DFT results

Crystal; Space group; System; Method; Remark; Result; experimental value
calcium nitride fluoride(001) slab; Fd-3m, cubic; film 4.9 angstroms in thickness; r²SCAN+D3(BJ); -; valence band maximum below the vacuum level 2.84 eV; -
PdGeBi; C2/m; (100) surface, 17.5 Å film; r²SCAN+D3(BJ)+SOC; -; vacuum work function 4.20 eV; -
HfTe; P4/nmm, tetragonal; -; HSE06+D3(BJ); -; "N(E) within ~0.2 eV of E_F 0.517 states/eV per atom; avg. Fermi velocity v_F 3.798 10⁵ m/s"; -
ZnSr3Hg4O8; R-3m, rhombohedral; -; DFT-PBEsol; -; "direction-averaged optical dielectric constant 4.450; direction-averaged n(0) 2.109"; -
NiInAg2F8; P2/m, monoclinic; neutral F-site vacancy (V_F) (next to 1 In), supercell size: 24 atoms; r²SCAN+rVV10; -; "N(E) within ~0.4 eV of E_F 0.250 states/eV per atom; spin polarization ratio near the Fermi energy 20.78 %; net spin magnetic moment per cell 3 μ_B; largest on-site spin moment 1.669 μ_B"; -
OsRuSe4; P2/m, monoclinic; neutral Os-site vacancy (V_Os), 24-atom supercell, referenced to the pure elements; WC; doubtful: it includes the strain energy of another functional's geometry; energy of formation 1.39 eV; -
PtFe2Mn(100) slab; I4/mmm, tetragonal; film 5.4 angstroms in thickness; MACE-MPA-0 (machine-learned potential); not the ground state; γ_surf 2.14 J/m^2; -
MnAl; P4/mmm; Bi substituting for Mn, 12.5% Bi; DFT-PBEsol; -; "lattice constant a 2.724 angstrom; cell length c 3.751 angstrom; ⟨d⟩ from the doped site to its 12 NNs 2.814 angstrom; change in cell volume per atom 9.300 %"; -
In3Se2S2(110) slab; C2/m, monoclinic; film 11.1 angstroms in thickness; DFT (r2SCAN); -; N(E) within ~0.2 eV of E_F 0.247 states/eV per atom; -
Al4Cu4Mo3; Cm, monoclinic; -; vdW-DF-cx; -; N(E) within ~0.4 eV of E_F 0.522 states/eV per atom; -
PtRh3Sr2; R-3m, rhombohedral; neutral Rh-site vacancy (V_Rh), supercell size: 24 atoms; DFT (r2SCAN); -; N(E) within ~0.4 eV of E_F 0.730 states/eV per atom; -
CuNiLi2O4; P2/m, monoclinic; neutral Li interstitial (Li_i), supercell size: 32 atoms; hybrid DFT (HSE06); -; N(E) within ~0.4 eV of E_F 0.140 states/eV per atom; -
Zn2BaAsSb; P4/nmm, tetragonal; -; PET-OMAD-S (machine-learned potential); -; "modulus of rigidity (Hill average) 20.98 GPa; isotropic Young's modulus in the Voigt–Reuss–Hill (VRH) scheme 55.76 GPa; C11 76.16 GPa; C12 55.51 GPa; C13 34.16 GPa; C33 90.10 GPa"; -
silver arsenate; P-43n, cubic; -; DFT (LDA); -; N(E) within ~0.4 eV of E_F 0.311 states/eV per atom; -
MnSc3S6; R3, rhombohedral; Zr atom occupying a Sc lattice site (Zr_Sc) (site 1 of 3), 1-in-9 replacement; DFT (r2SCAN); -; "lattice constant a 6.387 angstrom; cell length c 17.47 angstrom; ⟨d⟩ from the doped site to its 6 NNs 2.563 angstrom; change in cell volume per atom 1.019 %"; -
rhombohedral Al4C3; R-3m; Sb substituting for C (5-fold site), 1 in 27; r²SCAN+rVV10; -; ΔE_sub 6.55 eV; -
Rh3Ta(0001) slab; R-3m, rhombohedral; film 17.7 angstroms in thickness; PET-MAD-S 1.6 (machine-learned potential); -; γ_surf 2.58 J/m^2; -
GaIn4Te3Se2; R-3m, rhombohedral; -; DFT-PBEsol; without LO-TO splitting; highest optical phonon frequency at Γ 134 cm^-1; -
KSrRhH6; F-43m; (110) surface, 8.1 Å film; hybrid DFT (HSE06); -; calculated direct gap E_g,dir 4.292 eV; -
Hg3Zn5S8; Pm; neutral Hg vacancy (site 1 of 3), 32-atom cell; EV93; doubtful: the moment doesn't fit the electron count, so bands are partly filled on this k-mesh; "net spin magnetic moment per cell 0.891 μ_B; largest on-site spin moment 0.209 μ_B"; -
V2FePt3; Cmmm; (010) surface, 17.0 Å film; r²SCAN+rVV10; "not the ground state; doubtful: the cells may be in different spin or electronic states, so their differences needn't come from the stated change"; vacuum work function 4.76 eV; -
W2Nb3TaC3; P3m1, trigonal; -; r²SCAN+SOC; -; N(E) within ~0.4 eV of E_F 0.362 states/eV per atom; -
Ga2ZnV(100) slab; I-4m2, tetragonal; film 9.1 angstroms in thickness; DFT-PBEsol; -; "N(E) within ~0.2 eV of E_F 0.736 states/eV per atom; spin polarization ratio near the Fermi energy -2.19 %; largest on-site spin moment 1.597 μ_B"; -
Ra2AsI; R-3m; (11-20) surface, 7.4 Å film; hybrid DFT (HSE06); -; E_vac − E_CBM 2.39 eV; -
Ni3Mo4; Cmmm, orthorhombic; Pb atom occupying a Mo lattice site (Pb_Mo) (15-fold site), 1-in-16 replacement; DFT (r2SCAN); -; "lattice constant a 4.762 angstrom; b 8.227 angstrom; cell length c 4.823 angstrom; ⟨d⟩ from the doped site to its 15 NNs 2.913 angstrom; change in cell volume per atom 1.730 %"; -
PtCs2P2; C2/c, monoclinic; As atom occupying a P lattice site (As_P), 1-in-12 replacement; MACE-MPA-0 (machine-learned potential); -; ΔE_sub 0.00 eV; -
Pb3Ca2As3O12Br; P6_3/m, hexagonal; -; hybrid DFT (HSE06); -; effective mass of electrons 0.91 mₑ; -
NiFe2W; I-4m2, tetragonal; -; DFT-PBEsol; -; "N(E) within ~0.4 eV of E_F 0.916 states/eV per atom; spin polarization ratio near the Fermi energy -10.13 %; largest on-site spin moment 1.787 μ_B"; -
Sn2VS6; R-3, rhombohedral; -; BEEF-vdW; -; E_form -0.51 eV atom⁻¹; -
Pt3Cs2S4; Fmmm, orthorhombic; -; TM; -; atomic volume 26.0 A^3/atom; volume 26.22 Å³/atom (diffraction)
Zr4N3; C2/m, monoclinic; neutral H in an interstitial position (H_i), supercell of 42 atoms, under zirconium-rich conditions; hybrid DFT (HSE06); doubtful: it includes the strain energy of another functional's geometry; energy of formation -0.51 eV; -
RuCa2LiO6; P2_1/c, monoclinic; neutral Ru on the Li site (Ru_Li), supercell size: 40 atoms; r²SCAN+rVV10; -; "N(E) within ~0.4 eV of E_F 0.252 states/eV per atom; spin polarization ratio near the Fermi energy 94.61 %; net spin magnetic moment per cell 11 μ_B; largest on-site spin moment 1.661 μ_B"; -